Calculations on CdI2-type hafnium diselenide with vdW-DF-C09 (remark: without LO-TO splitting) yield a maximum zone-center phonon frequency (no LO-TO splitting) of 219 cm-1.
Calculations on titanium monosulfide [P63mc] with GGA-PBE (remark: doubtful: it includes the strain energy of another functional's geometry) yield a ΔEf of -1.00 eV per atom. As measured, TiS (P63/mmc) has a formation enthalpy of -65 kcal/mol (298 K).
With MACE-MPA-0 (machine-learned potential), we obtain for La2FeVO6 [P4/mmm] a cell volume per atom of 12.4 A^3/atom.
Calculations on ordered MgS0.5Se0.5 [R-3m] with PET-OMat-S (machine-learned potential) yield a cell volume per atom of 19.3 A^3/atom.
With rSCAN, we obtain for Pb2FeTaO6 [Pmm2] (remark: not the ground state) a net magnetization of 0.49 μB/atom.
With LAK, we obtain for CuAl2-type Zr2Rh (-0.75% biaxial strain in the (001) plane) a calculated bandgap of 0.00 eV. Measurements on unstrained Zr2Rh (I4/mcm) find a band gap of 0 eV (a metal, no gap).
With r²SCAN, we obtain for delta′-niobium nitride [P63/mmc] a cell volume per atom of 10.9 A^3/atom. Experimentally, it has a volume of 10.55 Å³/atom (diffraction).
Calculations on barium indium niobate [P4/mmm] (+3% biaxial strain in the (001) plane) with SevenNet-l3i5 (machine-learned potential) yield a cell volume per atom of 15.6 A^3/atom.